DFT results

r2SCAN+SOC gives a neutral H(i) center in RhAsP (space group P1) (36-atom supercell, referenced to the pure elements) (remark: doubtful: it includes the strain energy of another functional's geometry) an energy of formation of 1.14 eV.

DFT (r2SCAN) gives Pd2MgSr(11-20) (space group R-3m) (9.0 Å slab) a surface energy of 0.92 J/m^2.

hybrid DFT (HSE06) predicts that a neutral V(Ag) center (next to 2 Ag, 6 In and 2 Sn) in SnIn5Ag3 (space group Cm) (calculated in a cell of 27 atoms) has a near-Fermi-level density of states (DOS, window half-width ≈ 0.4 eV) of 0.360 states/eV per atom.

hybrid DFT (HSE06) predicts that the (110) surface of Ca2AuBi (space group Fm-3m) (10.6 Å film) has a calculated E_gap of 0.40 eV.

DFT (r2SCAN) predicts that a neutral H(i) center in ZnCd2SSe2 (space group P3m1) (36-atom supercell, referenced to the pure elements) has an energy of formation of 2.28 eV.

rev-vdW-DF2 gives a two-dimensional crystal of NbOBr2 (space group P-1) (1 ML) a calculated smallest valence-to-conduction band gap at the same k-point of 0.928 eV.

MS1 predicts that GaAlLi2Te2Se2 (space group P1) (remark: doubtful: it includes the strain energy of another functional's geometry) has an alloy formation enthalpy from the Pc parent compounds Li2AlGaTe4 and Li2AlGaSe4 of 16.48 meV/atom.

DFT (LDA) gives a Pt(Pd) center (next to 4 Au and 8 Pd) in CuAu2Pd5 (space group I4/mmm) (1 of 20 replaced) (remark: doubtful: it includes the strain energy of another functional's geometry) a substitution energy E_sub of 0.00 eV.

DFT (LDA) predicts that Al4AuPd(101) (space group P4/mmm) (3.4 Å slab) (remark: doubtful) has a work function φ of 4.44 eV.

DFT (LDA) gives Ge5Si(100) (space group C2/m) (11.9 Å thick hydrogen-passivated film) a conduction band minimum below the vacuum level of 3.68 eV.

DFT (LDA) predicts that SrBaLi4O4 (space group C2/m) has a bulk modulus B_0 of 74 GPa.

hybrid DFT (HSE06) gives a Zr(Ca) center in Zn4AgCa (space group F-43m) (1 of 4 replaced) (remark: doubtful) a substitution energy E_sub of 0.32 eV.

HISS predicts that MnKSbI6(11-20) (space group P312) (3.8 Å slab) has a magnetization M of 0.56 Bohr magnetons per atom.

LDA (VWN) predicts that Co4Cr3Mn5Ge4 (space group P-43m) (remark: doubtful) has a near-Fermi-level density of states (DOS, window half-width ≈ 0.4 eV) of 0.561 states/eV per atom, a spin polarization P close to the Fermi level of 40.83 % and a largest local magnetic moment (spin contribution) of 2.459 Bohr magnetons.

DFT-PBEsol predicts that Cu2AgNi(11-20) (space group R-3m) (6.6 Å slab) has a mean nearest-neighbour (NN) spacing of 2.441 angstrom, a vertical distance between the film's topmost and bottommost nuclei of 5.762 angstrom and a shortest interatomic contact of 2.286 angstrom.

vdW-DF2 predicts that AlKS2 (space group C2/c) has a calculated largest spacing between adjacent energy levels near the Fermi level of 3.444 eV and a calculated ε(lowest unoccupied) − ε(highest occupied) of 3.444 eV.

DFT-PBEsol gives a neutral V(Al) center (site 2 of 4) in Al7P6As (space group Imm2) (calculated in a cell of 28 atoms) an average outward relaxation of the first-neighbor shell around the defect of -0.097 angstrom and a maximum host-atom displacement Δr_max of 0.227 angstrom.

DFT-PBEsol gives a neutral V(Pb) center (site 1 of 2) in Pb4CaS5 (space group Immm) (30-atom supercell, referenced to the pure elements) an energy of formation of 2.39 eV.

PET-MAD-S 1.6 (machine-learned potential) predicts that Ag7Cu3 (space group P4/mmm) has a volume of 15.6 Å³/atom.

r2SCAN+SOC gives La2AgCu3Al4 (space group P-4m2) a near-Fermi-level density of states (DOS, window half-width ≈ 0.4 eV) of 0.597 states/eV per atom.

DFT-PBEsol gives a neutral Nb(Hf) center in NbHf2C3 (space group I4/mmm) (calculated in a cell of 30 atoms) a near-Fermi-level density of states (DOS, window half-width ≈ 0.4 eV) of 0.262 states/eV per atom.

DFT (LDA) gives TiAu8 (space group I4/mmm) a near-Fermi-level density of states (DOS, window half-width ≈ 0.4 eV) of 0.700 states/eV per atom.

PBEsol+U gives V2Ag3LiK2O8 (space group P-4) (remark: doubtful: it includes the strain energy of another functional's geometry) an alloy formation enthalpy from the I-42m parent compounds KAg2VO4 and KLi2VO4 of -0.440 meV/atom.

SG4 predicts that Ga4InAs3Sb2(11-20) (space group R3m) (8.4 Å slab) (remark: doubtful: it includes the strain energy of another functional's geometry) has a surface energy of 0.51 J/m^2.

DFT (r2SCAN) predicts that In4Ag5(010) (space group P-1) (9.1 Å slab) has a mean nearest-neighbour (NN) spacing of 2.882 angstrom, a vertical distance between the film's topmost and bottommost nuclei of 8.403 angstrom and a shortest interatomic contact of 2.863 angstrom.

rVV10 predicts that a Zr(Sc) center in AlNb2Sc (space group P4/mmm) (1 of 8 replaced) has a near-Fermi-level density of states (DOS, window half-width ≈ 0.4 eV) of 0.895 states/eV per atom.

hybrid DFT (HSE06) predicts that AlGaInAs3(11-20) (space group P3m1) (10.3 Å slab) has a conduction band minimum below the vacuum level of 4.00 eV.

SevenNet-l3i5 (machine-learned potential) gives AuV4SiC2 (space group P-6m2) a ΔH_f of -0.48 eV atom⁻¹.

PET-OMat-S (machine-learned potential) gives a neutral V(Pt) center (site 1 of 4) in ZnPt8Sr3 (space group Cm) (36-atom supercell, referenced to the pure elements) an energy of formation of 1.33 eV.

DFT (r2SCAN) predicts that In4Ba4As3P (space group Pm) has a ΔH_f of -1.00 eV atom⁻¹.

PET-OMat-S (machine-learned potential) gives S substituting for Se in Sn3SeTe2 (space group P-3m1) (1 in 4) a substitution energy E_sub of 0.08 eV.

In the lab, Nb2Cu3O8 (P-1) shows an ordered moment of 0.69 μB (triclinic, polar helicoidal magnetic phase, powder, for Cu, 1.6 K). hybrid DFT (HSE06) predicts that Nb2Cu3O8 (space group P-1) (remark: not the ground state) has a calculated ε(lowest unoccupied) − ε(highest occupied) of 2.872 eV and a largest local magnetic moment (spin contribution) of 0.761 Bohr magnetons.